EAM (force field) run on Fe2Pd3 in I4/mmm, #139 (remark: doubtful: it relaxed to a cell whose proportions differ from the given one's by over 8%) finished: bulk modulus = 170 GPa
GGA-PBE run on Mn2NCl in R-3m, #166 (remark: not the ground state) finished: density = 5.213 g/cm³, mean distance to the nearest neighbour = 2.208 Å, lattice constant a = 3.210 Å, lattice constant c = 17.07 Å, mean distance from the Cl site to its 6 nearest neighbours = 2.735 Å
SevenNet-0 (machine-learned potential) run on scheelite-type hafnium germanate, uniaxial strain ε = +1.5% along [110] finished: energy relative to the unstrained cell = 1.619 meV/atom, uniaxial stress, positive in tension = 3.278 GPa
GFN1-xTB (tight binding) run on ZB gallium(III) arsenide, +1.5% (001) biaxial strain finished: energy relative to the unstrained cell = 2.654 meV/atom, mean in-plane stress, positive in tension = 1.163 GPa
r²SCAN run on hexagonal close-packed zinc, uniaxial strain ε = -2% along [0001] finished: volume = 14.2 Å³ per atom [experimental value: unstrained Zn (P63/mmc): volume = 15.21 Å³/atom (diffraction)]
MACE-MPA-0 (machine-learned potential) run on SrTi2SnS6 in P4/mmm, #123, at 6 GPa finished: volume = 20.0 Å³ per atom
GGA-PBE run on bismuth antimonide (BiSb) in Pm-3m, #221 finished: volume = 29.5 Å³ per atom
rVV10 run on Al6N5As in R32 finished: volume = 15.4 Å³ per atom
r²SCAN run on germanium (Ge) in P43212, #96 finished: volume = 20.9 Å³ per atom [experimental value: volume = 20.45 Å³/atom (diffraction)]
GGA-PBE run on SrPbZr2O6 in I-42m, #121 finished: hole mass (harmonic mean over directions) = 1.691 m_e
PBE+U run on Eu5PbGe5 in P-6m2 finished: formation energy = -0.43 eV per atom
LDA run on Hf4SSe7 in P3m1 (remark: doubtful: the gap is so narrow that the bands may be crossed or inverted) finished: calculated smallest direct gap = 1.030 eV
optB88-vdW run on CoNiAl2 in Fm-3m, #225 finished: volume = 11.8 Å³ per atom
GGA-PBE run on CdZnSSe in P3m1, #156, +1% biaxial strain parallel to (0001), zero out-of-plane strain finished: lowest optical phonon at the zone centre (negative if imaginary) = 46.61 cm⁻¹
GGA-PBE run on defect chalcopyrite cadmium thiogallate in I-4, #82 finished: calculated smallest direct gap = 2.116 eV [experimental value: smallest direct gap = 3.25 eV (thiogallate, 300 K, forbidden transition, optical)]
GGA-PBEsol run on AgAuMn2As2 in P-4m2, #115 finished: density of states within about 0.2 eV of the Fermi level = 0.459 states/eV per atom, spin polarisation near the Fermi level = -14.57 %, largest spin moment on one atom = 3.483 μB
PBE+D3(BJ) run on AlGaN2 in P-6m2, #187 finished: density = 3.429 g/cm³, mean distance to the nearest neighbour = 1.824 Å, lattice constant a = 3.160 Å, lattice constant c = 6.986 Å, mean distance from the Ga site to its 3 nearest neighbours = 1.824 Å
GGA-PBEsol run on CdIn2HfO6 in P-6m2, #187 finished: volume = 13.8 Å³ per atom
LDA run on NiZnSn2 in P-3m1, -1% biaxial strain in the (0001) plane finished: lowest optical phonon at the zone centre (negative if imaginary) = 142.3 cm⁻¹
PBE0@PBE run on W2Mo2Se7Te in Pm, +2% biaxial strain in the (001) plane, other dimensions held finished: calculated smallest direct gap = 2.124 eV
GGA-PBEsol run on silver metavanadate (AgVO3) in Fd-3m, #227, cell parameters taken from AgTaO3 finished: calculated smallest direct gap = 0.956 eV
AM05 run on GaN in P63/mmc finished: bulk modulus = 160 GPa [experimental value: GaN (hexagonal, P63mc): bulk modulus = 188 GPa]
LAK run on Ta5MoC6 in Cmmm, #65 (remark: doubtful: it includes the strain energy of another functional's geometry) finished: formation energy = -0.53 eV per atom
MACE-MPA-0+D3(BJ) (machine-learned potential) run on CdZnSn2O6 in R3, R3 order with 100% unlike pairs finished: energy relative to the R3 order with 46% unlike pairs = 7.674 meV/atom